Simulation summary

Sc3PdNi2 [P4/mmm] / r2SCAN+rVV10 / volume: 16.2 Å³ per atom
Zn2AuY3 [P4/mmm] / PET-OMat-S (machine-learned potential) / volume: 23.0 Å³ per atom
Ga5InN3PAs2 [Cm] / PET-OMAD-S (machine-learned potential) / volume: 17.0 Å³ per atom
Pt4Ni4Fe [I4/mmm] / PET-OMat-S (machine-learned potential) / volume: 13.2 Å³ per atom
Np2SO [P4/mmm] / DFT-PBEsol / volume: 16.9 Å³ per atom
CuCo2Nb2 [P4/mbm] / HSEsol / volume: 13.4 Å³ per atom
Al4Ni2ScCa [Amm2] / DFT (r2SCAN) / volume: 16.9 Å³ per atom
Zn2Pd3CuCa [Fmm2] / PET-OMAD-S (machine-learned potential) / volume: 15.6 Å³ per atom
Al5PtTi [P4/mmm] / hybrid DFT (HSE06) / volume: 16.3 Å³ per atom
Au4Hf [Fmmm] / SOGGA / volume: 17.4 Å³ per atom
PdRb2H4 [I4/mmm] / SCAN / volume: 20.9 Å³ per atom; vs lab value: PdRb2H4 (P42/mnm): volume 20.60 Å³/atom (diffraction)
Na3HCl2 [P-3m1] / SevenNet-l3i5 (machine-learned potential) / volume: 20.8 Å³ per atom
AgPt2B [P2_1/m] / DFT-PBEsol (remark: doubtful: it relaxed to a cell whose proportions differ from the given one's by over 8%) / volume: 13.5 Å³ per atom
CuPdHf2 [P4/mmm] / DFT-PBEsol / volume: 17.0 Å³ per atom
K4Rb8As3P [Imm2] / MACE-MPA-0 (machine-learned potential) / volume: 40.9 Å³ per atom
Ni2PtCo [P4mm] / EAM (force field) / volume: 11.7 Å³ per atom